Computed values

ordered Cd$_{0.6}$Hg$_{0.4}$Se$_{0.2}$Te$_{0.8}$ in R3m, no. 160 | HISS | theoretical band-gap energy: 0.8 eV
Sr$_8$RuIr$_3$ in Pm$\bar{3}$m, no. 221, uniaxial strain ∥ [111]: +2% | rVV10 | theoretical band-gap energy: 0.0 eV
BeHg$_3$S$_2$Se$_2$ in Fmm2, no. 42, under biaxial strain of +2% in the (001) plane, other dimensions fixed | r2SCANh | theoretical band-gap energy: 1.0 eV
CrAl in Pm-3m | GW (G0W0@PBEsol) (remark: not the ground state) | theoretical band-gap energy: 0.0 eV
Ag2CdVTe4 in I-42m | HSE06 | theoretical band-gap energy: 0.0 eV
RuRh$_4$Al$_5$ in P4/m, no. 83 | HSE12s+SOC | theoretical band-gap energy: 0.0 eV
NbSi$_3$C$_4$ in P3m1, no. 156 | PBEsol | theoretical band-gap energy: 0.0 eV
Ruddlesden-Popper Sr$_2$TiO$_4$ in I4/mmm, no. 139 | DD-r2SCANH | theoretical band-gap energy: 4.3 eV [experimental value: band gap = 3.46 eV (K2MgF4-type layered perovskite, powder, diffuse reflectance spectroscopy)]
V$_3$Zn in P4/mmm, no. 123 | BEEF-vdW | theoretical band-gap energy: 0.0 eV
C40 TaGe$_2$, P = 20 GPa | TM | theoretical band-gap energy: 0.0 eV [experimental value: TaGe2 (C40, P6222) at ambient pressure: band gap = 0 eV (a metal, no gap)]
ordered ZnS$_{0.4}$Se$_{0.2}$Te$_{0.4}$ in Cm, no. 8, biaxially strained by -2% in the (001) plane | r2SCAN+rVV10 | theoretical band-gap energy: 1.5 eV
Y$_2$NiIn in P4/mmm, no. 123 | HISS | theoretical band-gap energy: 0.0 eV
ordered Cd$_{0.5}$Zn$_{1.5}$PbO$_4$ in R$\bar{3}$m, no. 166 | PBEsol | theoretical band-gap energy: 0.0 eV
InH$_3$ in Immm, no. 71 | LDA | theoretical band-gap energy: 0.0 eV
HfZrNbTe6 in P3m1, +1.6% biaxial strain in the (0001) plane | r2SCAN+SOC | theoretical band-gap energy: 0.0 eV
SiGe in P63/mmc | HSE06 | theoretical band-gap energy: 0.0 eV [experimental value: Si0.5Ge0.5 (alloy, amorphous): optical gap = 1.43 eV (film, hydrogenated a-Si,Ge:H, about 50 at.% Ge, magnetron sputtered, Tauc plot)]
Y$_4$NbV$_3$Si$_4$ in I$\bar{4}$2m, no. 121, with the lattice vectors of Sc$_4$NbV$_3$Si$_4$ | AM05 | theoretical band-gap energy: 0.0 eV
PdAu2Zn2 in R-3m, at 6 GPa | HSE06 | theoretical band-gap energy: 0.0 eV
3R-WS$_2$ in R3m, no. 160 | B1WC | theoretical band-gap energy: 1.8 eV [experimental value: optical gap = 2.07 eV (3R)]
ordered Sn$_{0.375}$Si$_{0.125}$Ge$_{0.5}$ in Cm, no. 8, +3% [001] uniaxial strain, lateral dimensions fixed | PBEsol | theoretical band-gap energy: 0.0 eV
Nb$_3$Mo in Cmcm, no. 63 | HSE06 | theoretical band-gap energy: 0.0 eV
ScInGa2N4 in R-3m, +2.4% biaxial strain in the (0001) plane | sX-LDA | theoretical band-gap energy: 2.1 eV
Cu$_2$CdGeSe$_3$Te in Cm, no. 8, +1% [010] uniaxial strain, lateral dimensions fixed | HSE06 | theoretical band-gap energy: 0.8 eV
SrRhGa in P4/nmm, no. 129, biaxially strained by +0.75% in the (001) plane | HSE06 | theoretical band-gap energy: 0.0 eV